## Pd3PtSr2 in R-3m
rev-vdW-DF2 results
density of electronic states g(E) within roughly 0.2 eV on either side of the Fermi level: 0.545 states/eV per atom

## CaNiSi in P4/nmm
DFT (LDA) results
V/N: 17.4 A^3/atom

## CdHg2S4Zn in Cm
DFT-HSE06 results
calculated E_gap: 1.33 eV

## CdHg5Te6 in P3m1, uniaxial ε_[0001] = +1.6%, ε⊥ = 0
DFT-PBEsol results
remark: without LO-TO splitting
top zone-centre optical mode: 143 cm^-1

## B2O4SSeY2 in Cm
HSE06+BSE results
ground-state direct-exciton binding energy: 0.820 eV
E_opt (first bright exciton): 3.274 eV
RI at 589 nm (incl. excitons): 2.175

## thortveitite-type Cr2O7P2
DFT-r2SCAN results
remark: not the ground state; doubtful: two programs disagree under PBEsol
largest single-site spin moment (m_max): 3.298 μ_B

## GeO6SnZr in Cm
DFT-r2SCAN results
low-frequency dielectric constant: 16.1

## MgO in R3m
DFT-HSE06 results
V/N: 11.9 A^3/atom
measured: MgO (Fm-3m): volume = 9.35 Å³/atom (300 K, diffraction)

## Ga2MnOS3 in P1
DFT-r2SCAN results
remark: doubtful: two programs disagree under PBEsol
largest single-site spin moment (m_max): 4.138 μ_B

## Sc4Al3 in P6/mmm
DFT (LDA) results
E_f: -0.36 eV per atom

## Ge3Si5 in P-4m2, biaxial ε∥ = +2.4%, (110) plane
DFT-r2SCAN results
energy difference ΔE with respect to the unstrained lattice: 11.97 meV/atom
mean biaxial stress (tension positive): 3.761 GPa

## Al3GaC2O2 in Fmm2, +1.6% uniaxial strain along [010]
DFT-r2SCAN results
V/N: 11.5 A^3/atom

## AgBSe2 in Cc
v2-sregTM results
calculated Eg (direct): 1.689 eV

## Mg5S3SeTe in Imm2, +6.75% shear strain between [100] and [010]
r2SCAN+D3(BJ)+SOC results
energy difference ΔE with respect to the unstrained lattice: 4.282 meV/atom
shear stress σs: 0.821 GPa

## HfN4Zr3 in Pm-3m
DFT (LDA) results
density of electronic states g(E) within roughly 0.2 eV on either side of the Fermi level: 0.330 states/eV per atom

## Mo2NiRu3 in P3m1, sheared by +2.25% between the [11-20] and [1-100] axes
DFT-PBEsol results
calculated E_gap: 0.00 eV

## AgCu3Fr2Rb2Te4 in Cm
DFT-PBEsol results
longitudinal wave velocity of the polycrystalline aggregate: 3.002 km s⁻¹
vt (polycrystal): 1.711 km s⁻¹
Debye temperature from elastic wave velocities: 177.3 K

## Ba2NbO6Sn in Fm-3m
DFT-HSE06 results
calculated E_gap: 0.00 eV

## BeAg2PbS4 in I-4
PET-OMAD-S (machine-learned potential) results
second-order elastic constant C44: 21.68 GPa
Poisson's ratio from the Hill-averaged bulk and shear moduli: 0.374
longitudinal wave velocity of the polycrystalline aggregate: 3.939 km s⁻¹
vt (polycrystal): 1.766 km s⁻¹
Debye temperature from elastic wave velocities: 214.2 K

## CuCdAs in P63mc
DFT-HSE06 results
calculated E_gap: 0.00 eV

## CGd3Sc in Pm-3m
MACE-MPA-0 (machine-learned potential) results
bulk elastic modulus: 56 GPa

## Al4As4GaP in Imm2, at p = 6 GPa
DFT (LDA) results
calculated Eg (direct): 1.401 eV

## Cs2F3O3RbW in R3
DFT-r2SCAN results
E_f: -2.77 eV per atom

## AgF6HfK in P312
DFT-PBEsol results
remark: without LO-TO splitting
top zone-centre optical mode: 566 cm^-1

## A15 SiV3 in Pm-3n, -2% uniaxial strain parallel to [110]
DFT-PBEsol results
density of electronic states g(E) within roughly 0.2 eV on either side of the Fermi level: 1.413 states/eV per atom
energy difference ΔE with respect to the unstrained lattice: 0.820 meV/atom
longitudinal stress in uniaxial tension (+) or compression (−): -2.666 GPa

## BaO7Te2Zn in Ama2, biaxial ε∥ = -2%, (001) plane
DFT-HSE06 results
calculated Eg (direct): 3.843 eV
energy difference ΔE with respect to the unstrained lattice: 7.426 meV/atom
mean biaxial stress (tension positive): -4.276 GPa

## In4SSb4Zn in R3m
r2SCAN+rVV10 results
E_f: -0.25 eV per atom

## GaNaO2 in I-42d
DFT-PBEsol results
remark: without LO-TO splitting
top zone-centre optical mode: 712 cm^-1

## CrB-type BNb, biaxial ε∥ = +1.5%, (010) plane
DFT-PBEsol results
V/N: 11.5 A^3/atom
measured: unstrained BNb (Cmcm): volume = 11.39 Å³/atom (diffraction)

## LaHfNbO6 in P-31c, -1% biaxial strain in the (0001) plane
DFT (LDA) results
calculated E_gap: 3.83 eV

## Cd3Se2Te3Zn2 in R3m, biaxial ε∥ = +0.75%, (0001) plane
PET-OMat-S (machine-learned potential) results
lowest q = 0 optical phonon frequency ν_opt (minus sign if imaginary): 23.31 cm^-1

## Au2CrO2 in P-3m1, biaxial ε∥ = +1%, (0001) plane
DFT-HSE06 results
spin polarization near EF: 74.71 %
largest single-site spin moment (m_max): 2.600 μ_B
energy difference ΔE with respect to the unstrained lattice: 2.124 meV/atom
mean biaxial stress (tension positive): 2.640 GPa